MnNi6Se8 (space group Fm-3m) by PBEsol → electronic DOS in a window of about ±0.4 eV centered on the Fermi energy 0.805 states/eV per atom, spin polarization ratio near the Fermi energy -0.23 %, highest spin moment of any atom 3.059 μB
Ca2In2O5 (space group I4/mmm) by PBEsol (remark: without LO-TO splitting) → highest optical phonon frequency at Γ 910 1/cm
MgO6PtSr3 (space group R-3c), -2.4% uniaxial strain along [1-100] by PBE → volume 13.8 Å³/atom [expt.: unstrained MgO6PtSr3 (R-3c): volume = 13.56 Å³/atom (293 K, diffraction)]
ordered Hf0.5Zr0.5GeO4 (space group I-4) by HSE06@PBE → theoretical energy band gap 5.79 eV
zinc-blende ZnSe, -1% biaxial strain in the (001) plane by Stillinger-Weber (force field) → E_strain 1.291 meV atom⁻¹, mean in-plane stress (negative in compression) -0.910 GPa
GaAlNSb (space group R3m), at 8 GPa by PBE+D3(BJ) (remark: doubtful: the k-mesh, or the interpolation on it, may be too coarse) → electronic DOS in a window of about ±0.2 eV centered on the Fermi energy 0.253 states/eV per atom, average vF 8.595 10⁵ m/s
PbPd3S4 (space group Pmmm) by PBEsol (remark: doubtful: it includes the strain energy of another functional's geometry) → formation energy per atom -0.30 eV/atom
La2VMnS6 (space group Fm-3m) by PBEsol (remark: not the ground state) → theoretical density 4.989 g/cm^3, mean distance to the closest neighbouring atom 2.471 Å, cell parameter a 9.153 Å, mean V-site bond distance (CN = 6) 2.299 Å
Rb2MoO4 (rubidium molybdate) (space group C2/m), +0.75% uniaxial strain along [100] by PBEsol → volume 19.9 Å³/atom [expt.: unstrained Rb2MoO4 (C2/m): volume = 20.24 Å³/atom (diffraction)]
Cu2InAlO4 (space group Imm2), -0.5% biaxial strain in the (100) plane by PBE → volume 12.2 Å³/atom
layered LiNiO2 (space group R-3m), +1.5% biaxial strain in the (0001) plane by PET-OMat-S (machine-learned potential) → E_strain 3.393 meV atom⁻¹, mean in-plane stress (negative in compression) 4.047 GPa
CrN6NbTi4 (space group P-3m1) by HSEsol → theoretical energy band gap 0.00 eV
titanium aluminum carbide 312 MAX phase by vdW-DF-cx → theoretical energy band gap 0.00 eV [expt.: band gap = 0 eV (MAX phase, a metal, no gap)]
SnGeF8 (space group C2/m), +2% uniaxial strain along [010] by MACE-MPA-0+D3(BJ) (machine-learned potential) → E_strain 3.754 meV atom⁻¹, axial stress under uniaxial loading (tensile positive) 4.212 GPa
AlInO3 (space group R3) by HSE06@PBE → theoretical energy band gap 3.97 eV
HfSe2Te2V, two-dimensional (2D) nanosheet, on the lattice of HfTaSe2Te2 by PBEsol → mean distance to the closest neighbouring atom 2.607 Å, geometric thickness (center to center of the outermost atoms) 3.375 Å, mean V-site bond distance (CN = 6) 2.632 Å
TiSe2 (titanium diselenide) (space group P42/nmc), at 8 GPa by PBEsol → volume 19.1 Å³/atom [expt.: TiSe2 (P-3m1) at ambient pressure: volume = 21.60 Å³/atom (diffraction)]
WC-type molybdenum phosphide by PBE (remark: without LO-TO splitting) → highest optical phonon frequency at Γ 400 1/cm [expt.: highest zone-centre phonon = 409 cm⁻¹ (single crystal, Raman at room temperature)]
FePt2Ni (space group P2/m), on the lattice of FeCo2Ni by PBEsol → magnetic moment per atom 0.86 μB per atom
CdSeSiTe2, two-dimensional (2D) nanosheet, +1% uniaxial strain in its plane, at right angles to a shortest lattice vector by PBE (remark: doubtful) → work function Φ 4.67 eV
ordered Sn0.5Si0.25Ge0.25O2 (space group Cmmm), at 4 GPa by HSE06@PBE → theoretical energy band gap 3.53 eV
alpha-cristobalite silica, -1.2% uniaxial strain along [100] by BKS (force field) → E_strain 0.400 meV atom⁻¹, axial stress under uniaxial loading (tensile positive) -0.865 GPa
WMoO6, sheet, -1.6% biaxial strain in its plane by PBEsol → avg. in-plane σ2D (tension > 0) -4.941 N/m
ordered Ge0.5Si2Sn0.5C2 (space group R3m), +1.6% biaxial strain in the (0001) plane by PBE → volume 13.7 Å³/atom